Simulation summary

## vanadium tungsten oxide (V2W2O11) (P-1)
G0W0@r²SCAN results
computed band gap by G0W0: 3.22 eV

## Li4Mg2Mn2Sc3AlO12 (C2), compare: mixture
BEEF-vdW results
formation energy in BEEF-vdW: -2.642 eV per atom
spread of the formation energy over BEEF-vdW's ensemble: 0.315 eV per atom
spread of the energy above the mixture of its competing phases: 4 meV per atom
share of the ensemble in which it lies below the mixture of its competing phases: 0.00 %

## Li11Ti5O16 (P-1)
DFT (r2SCAN) results
shear modulus: 77 GPa
Young's modulus: 190 GPa

## cesium thulium cadmium telluride (CsTmCdTe3) (Cmcm)
r²SCAN+rVV10 results
bulk modulus: 23 GPa

## TaZnGa2 (Cmmm), (111) surface
DFT (PBEsol) results
surface energy: 1.55 J/m2

## m-zirconium dioxide
hybrid DFT (HSE06) results
computed band gap: 5.21 eV
lab value: band gap 5.5 eV

## KCuZrSe3 (Cmcm), (010) surface
DFT (r2SCAN) results
surface energy: 0.30 J/m2

## BiSc3(BO3)4 (R3)
hybrid DFT (HSE06) results
computed band gap: 5.37 eV

## tantalum vanadium oxide (TaVO5) (Pnma)
r²SCANh results
formation energy: -2.84 eV/atom

## Sr3BN3 (P4/mmm)
DFT (r2SCAN) results
volume: 17.6 Å³/atom

## niobium(V) oxide (100) (C2/m)
r²SCAN+rVV10 results
surface energy: 0.19 J/m2

## calcium pyroarsenate (P21/m)
DFT (r2SCAN) results
volume: 14.6 Å³/atom

## CsScC6Te2 (P21/m)
r²SCAN+rVV10 results
shear modulus: 30 GPa
Young's modulus: 76 GPa

## intermetallic Ta16Ru7 (I4/mmm)
DFT (r2SCAN) results
net magnetic moment: 0.00 μB/atom

## Bi2GeTe5 (P-1), neutral Ge vacancy, Ge-rich
r²SCAN+rVV10 results
formation energy: 0.32 eV

## Hf2N3H2 (R-3m)
r²SCAN+D4 results
bulk modulus: 91 GPa